Computed values

When NiSnBi (R-3m) is calculated with r2SCAN+rVV10, the atomic volume is 22.8 Å³ per atom.
We ran r2SCAN+rVV10 on GeAs (R3m) and found that its atomic volume is 24.1 Å³ per atom.
As measured, Cu2MoO4(SeO3) (P21/c) has a volume of 13.56 Å³/atom (293 K, diffraction). We ran r2SCAN+rVV10 on Cu2MoO4(SeO3) (P21/c) and found that its atomic volume is 13.3 Å³ per atom.
We ran r2SCAN+rVV10 on a random alloy of In0.933Ru0.067Sb (F-43m) and found that its atomic volume is 33.9 Å³ per atom.